| Crystal | Symmetry | Case | experimental value | Method | V/N [Å^3/atom] |
|---|---|---|---|---|---|
| Ni2Ge | P63/mmc, hexagonal | - | - | PET-OMat-S (machine-learned potential) | 11.8 |
| Li2SrSe2 | P-3m1 | - | - | PBEsol | 22.6 |
| Sc4RuPd2Zn | R-3m, rhombohedral | - | - | r2SCAN | 17.6 |
| CdZrN2 | I41/amd, tetragonal | - | - | PBEsol | 12.6 |
| Cs2BaSrTe2F2 | P4mm, tetragonal | at 1.5 GPa | - | PET-OMAD-S (machine-learned potential) | 30.0 |
| Cd2SeTe | P3m1, trigonal | - | - | r2SCAN | 32.0 |
| TaRu3 | Pm-3m | - | - | PET-OMat-S (machine-learned potential) | 14.8 |
| Cu3IrCd8 | Pm-3m, cubic | - | - | PBEsol | 19.8 |
| Cs4AsI | Imma | - | - | PET-MAD-S 1.6 (machine-learned potential) | 58.5 |
| Cd2Sn2STe3 | P4mm, tetragonal | - | - | r2SCAN | 29.3 |
| Cu2ZnO3 | P-3m1 | - | - | MACE-MPA-0 (machine-learned potential) | 9.8 |
| TaPt7 | Fm-3m, cubic | - | - | MS-B86bl | 15.2 |
| CaSc2SiO6 | Cc | - | - | SevenNet-l3i5 (machine-learned potential) | 12.9 |
| ZrNi2Si2 | I4/mmm, tetragonal | +2% biaxial strain in the (001) plane | unstrained ZrNi2Si2 (I4/mmm): volume = 13.61 Å³/atom (diffraction) | CHGNet 0.3.0 (machine-learned potential) | 14.0 |
| CrB-type ScSi | - | at 2 GPa | - | MS1 | 18.0 |
| 1T-PtTe2 | - | - | volume = 24.43 Å³/atom (diffraction) | r2SCAN | 25.9 |
| BSiAsN4 | R3, rhombohedral | - | - | N12 | 12.6 |
| V3Nb3Ge2Si | P-62m, hexagonal | - | - | r2SCAN | 15.3 |
| Cr7Ge | Pm-3, cubic | +1% biaxial strain in the (111) plane | - | PBEsol | 11.6 |
| Ag2Al5 | C2/m, monoclinic | - | - | PET-OMat-S (machine-learned potential) | 16.7 |
| HfTiP | P-62m, hexagonal | -0.5% uniaxial strain along [11-20] | - | rMS-RPBEl | 16.0 |
| K2CrSiO5 | Pmmn | - | - | PBE+U | 14.2 |
| ZrTiCo2 | P4/mmm, tetragonal | P4/mmm order with 67% unlike pairs | - | EAM (force field) | 15.0 |
| EuCoZn3 | Pm-3m, cubic | at 15 GPa | - | PBEsol | 16.3 |